Computed values

formula  space group  case  lab value  theory  remark  result
CrP  I4_1md  -  -  SOGGA11  -  DOS within ~0.2 eV of EF 1.085 states/eV per atom; ⟨vF⟩ 2.015 10⁵ m/s
Al3P2Sb  Immm  -  -  PBEsol+D3  -  DOS within ~0.2 eV of EF 0.264 states/eV per atom
MnPt3Pd  Imm2  -  -  r2SCAN meta-GGA  not the ground state  DOS within ~0.2 eV of EF 0.980 states/eV per atom; electron spin polarization in an energy window around EF 14.42 %; maximum local spin moment 3.906 μ_B
TaRu4Au  F-43m  cell parameters taken from TaFe4Au  -  vdW-DF-C09  -  DOS within ~0.2 eV of EF 1.008 states/eV per atom
L10 CoPt  P4/mmm  -1.5% biaxial strain in the (001) plane  CoPt (P4/mmm): ordered moment 1.7 μB (for Co, on a powder)  r2SCAN meta-GGA  -  DOS within ~0.2 eV of EF 0.703 states/eV per atom; ⟨vF⟩ 4.830 10⁵ m/s; electron spin polarization in an energy window around EF -55.49 %; maximum local spin moment 2.143 μ_B; ⟨σ∥⟩ (tension positive) -6.616 GPa
ordered Sn0.5Ge0.5GaP2  Fmm2  -  -  DFT (PBEsol)  -  DOS within ~0.2 eV of EF 0.250 states/eV per atom
Ru2CuAl  P4/mmm  -  -  HSE06 hybrid DFT  -  DOS within ~0.2 eV of EF 0.434 states/eV per atom; ⟨vF⟩ 6.643 10⁵ m/s
SrMgAg2In2  P-3m1  -  -  BLYP  -  DOS within ~0.2 eV of EF 0.428 states/eV per atom